DFT results

Crystal & Symmetry & Case & Functional & Remark & ΔE_f [eV/atom] & lab value \\
\hline
Ni4Si5Ti & P4/mmm & - & PET-OMat-S (machine-learned potential) & - & -0.33 & - \\
Cu2P2Sn & P-3m1 & - & MS-B86bl & doubtful: it includes the strain energy of another functional's geometry & 0.05 & - \\
Ge4MnNi3Sc2 & P-4m2 & - & LDA & doubtful: it includes the strain energy of another functional's geometry & -0.58 & - \\
BBaBiS4 & C2/m & - & PET-MAD-S 1.6+D3(BJ) (machine-learned potential) & - & -1.21 & - \\
HfZrTiSiS8 & I-4 & - & MACE-MPA-0+D3(BJ) (machine-learned potential) & - & -1.23 & - \\
ZnInAsSe & R3m & - & WC & - & -0.39 & - \\
Hf3Se5Te & R3 & - & RPA@r²SCAN & - & -1.38 & - \\
CdCs2GeO4 & I-4 & - & r²SCAN & - & -1.75 & - \\
C14H26PdO6 & P-1 & - & HSE06 & doubtful: it includes the strain energy of another functional's geometry & -0.37 & - \\
KSScSe & R3m & - & SCAN+rVV10 & - & -1.97 & - \\
LaPdAl & P-6m2 & - & RPA@r²SCAN & - & -0.71 & - \\
ordered Ba0.5Ca0.5Al2Se2Te2 & C222 & - & PET-MAD-S 1.6 (machine-learned potential) & - & -1.22 & - \\
ZrRuCoIn & F-43m & - & vdW-DF2 & doubtful: it includes the strain energy of another functional's geometry & -0.11 & - \\
MoN4V2Zr & P-6m2 & - & RPA@r²SCAN & - & -0.93 & - \\
Ga5NAs3P & R3m & - & r²SCAN & - & -0.31 & - \\
Br6CaNi & R-3 & - & PBEsol & - & -0.95 & - \\
HfS3Se3TiZr & Cm & - & r²SCAN & doubtful: it includes the strain energy of another functional's geometry & -1.58 & - \\
Sr2AuSb & Fm-3m & - & PBEsol & - & -0.91 & - \\
F6GaW & F-43m & - & PBEsol & - & -2.22 & - \\
AgAl4Pt2Ru & Pmmm & - & mBEEF & doubtful: it includes the strain energy of another functional's geometry & -0.86 & - \\
BaBr2O6 & C2/c & - & HSE06 & - & -0.66 & formation enthalpy = -752.7 kJ/mol (compiled standard thermochemical table) \\
Ge6SSe3Te2 & P3m1 & - & WC & doubtful: it includes the strain energy of another functional's geometry & -0.24 & - \\
CaCu4O6Pb & Pmm2 & - & PBEsol & - & -1.06 & - \\
AgAu2Ba4Bi & R3m & ordering with R3m symmetry, 75% of pairs unlike & PBEsol & - & -0.63 & - \\